Simulation summary

At the HSE06 level, ScInC3N6 (Cm) shows a theoretical band gap of 2.59 eV.
At the HISS level, Au7AgCuSn3 (#44) (-1.2% axial strain in the [010] direction) shows a theoretical band gap of 0.00 eV.
According to WC, RbMnBi (#129) (remark: not the ground state) has a theoretical band gap of 0.00 eV.
According to HSE06, monoclinic fergusonite lutetium orthoniobate (+2% axial strain in the [010] direction) has a theoretical band gap of 5.31 eV.
According to PBEsol+DMFT, Ta6PdPt (#200) (+0.8% axial strain in the [111] direction) has a theoretical band gap of 0.00 eV.
At the SCAN level, YAuO2 (P63/mmc) (+3% uniaxial strain along [11-20], other dimensions held) shows a theoretical band gap of 2.79 eV.
According to HSE06+D3(BJ), NbSe2 (Fmm2) has a theoretical band gap of 0.00 eV. Experimentally, NbSe2 (P63/mmc) has a band gap of 0 eV (a metal, no gap).
According to HSEsol, MgYNi4 (#216) has a theoretical band gap of 0.00 eV.